DFT results

1. tetragonal Sn<sub>2</sub>TiO<sub>4</sub> (P4<sub>2</sub>/mbc, tetragonal): DFT (r2SCAN) formation energy -2.20 eV/atom
2. tetragonal W<sub>2</sub>USi<sub>2</sub>C (P4/mmm, tetragonal): DFT (r2SCAN) formation energy -0.31 eV/atom
3. orthorhombic ThCaSi<sub>3</sub> (Cmcm, orthorhombic): r2SCAN+rVV10 formation energy -0.61 eV/atom
4. trigonal SnS<sub>2</sub>O<sub>7</sub> (P3, trigonal): DFT (r2SCAN) formation energy -1.41 eV/atom
5. CsCl-type AlOs: DFT (r2SCAN) formation energy -0.44 eV/atom; vs experimental value: formation enthalpy = -77 kJ/mol (powder, direct synthesis calorimetry)
6. orthorhombic Al<sub>4</sub>La<sub>3</sub>BaGe<sub>2</sub> (Amm2, orthorhombic): DFT (r2SCAN) formation energy -0.64 eV/atom
7. CsCl-type PdLi (Pm-3m, cubic): r2SCAN+rVV10 formation energy -0.36 eV/atom
8. rhombohedral Al<sub>2</sub>Cu<sub>7</sub>Ca<sub>3</sub> (R-3m, rhombohedral): DFT (r2SCAN) formation energy -0.19 eV/atom